* tetragonal Mg2LaSi2 [P4/mmm, no. 123]: r²SCAN lattice parameter a 4.319 angstrom, c lattice constant 5.821 angstrom, theoretical density 3.727 g/cm³, ⟨dNN⟩ 2.692 angstrom
* rocksalt ZrN [Fm-3m, no. 225], -3% biaxial strain in the (111) plane: GGA-PBEsol ρ(300 K) 10.2 μΩ·cm; vs observed: unstrained ZrN (cubic (A1), Fm-3m): resistivity = 13.6 μΩ cm
* B2 PdCu [Pm-3m], -1% biaxial strain in the (111) plane: HISS average volume per atom 13.3 A^3/atom; vs observed: unstrained PdCu (Pm-3m): volume = 13.34 Å³/atom (diffraction)
* hexagonal ordered Si0.5Ge0.5 [P63mc, no. 186]: GFN1-xTB (tight binding) min. optical phonon freq. at Γ (imag. as negative) 34.87 cm^-1
* monoclinic In3Ga2P2Bi3 [C2, no. 5]: GGA-PBEsol Voigt–Reuss–Hill shear modulus 23.93 GPa, Young's modulus (Voigt–Reuss–Hill average) 61.66 GPa, Poisson's ratio (Voigt–Reuss–Hill average) 0.288, isotropic aggregate VP 3.510 km s⁻¹, shear sound speed (polycrystalline) 1.915 km s⁻¹, ΘD (elastic) 205.0 K
* orthorhombic NbZr3C2N2 [Cmmm, no. 65]: PET-OMAD-S (machine-learned potential) Voigt–Reuss–Hill shear modulus 145.4 GPa, Young's modulus (Voigt–Reuss–Hill average) 362.5 GPa, Poisson's ratio (Voigt–Reuss–Hill average) 0.246, isotropic aggregate VP 7.664 km s⁻¹, shear sound speed (polycrystalline) 4.445 km s⁻¹, ΘD (elastic) 645.0 K
* tetragonal CsAgTe [P4/nmm, no. 129]: PET-OMAD-S (machine-learned potential) ΔHf -0.60 eV atom⁻¹
* orthorhombic ordered SnPTe0.5Se0.5 [Imm2, no. 44]: r²SCAN theoretical density 5.406 g/cm³, ⟨dNN⟩ 2.685 angstrom, lattice parameter a 3.739 angstrom, unit cell dimension b 4.906 angstrom, c lattice constant 16.94 angstrom, mean distance between the tin site and the 9 closest atoms 3.150 angstrom
* tetragonal CrNi4 [I4/m, no. 87]: OFR2 density of electronic states g(E) within roughly 0.4 eV on either side of the Fermi level 1.339 states/eV per atom
* tetragonal CdNbNi2 [P4/mmm, no. 123]: BEEF-vdW min. optical phonon freq. at Γ (imag. as negative) 102.4 cm^-1
* cubic Zr2MoAu [Fm-3m, no. 225]: MS2 ΔHf -0.30 eV atom⁻¹
* orthorhombic SnSi5C6 [Pmm2, no. 25]: DFT-LDA electron effective mass 0.29 mₑ
* orthorhombic ordered Al0.5Ga0.5OCl [Pmm2, no. 25]: DFT-LDA average volume per atom 14.7 A^3/atom
* rhombohedral ScAgSSe [R3m, no. 160]: r²SCAN ΔHf -1.37 eV atom⁻¹
* Ag2Cu3 [R-3m]: GGA-PBEsol min. optical phonon freq. at Γ (imag. as negative) 68.39 cm^-1, phonon-limited in-plane resistivity ρab at room temperature 3.861 μΩ·cm, phonon-induced electrical resistivity in the c direction at room temperature 5.391 μΩ·cm, λe-ph 0.175, mean free path of electrons at room temperature 24.93 nm
* cubic CdRh2In [Fm-3m, no. 225]: DFT-LDA min. optical phonon freq. at Γ (imag. as negative) 159.4 cm^-1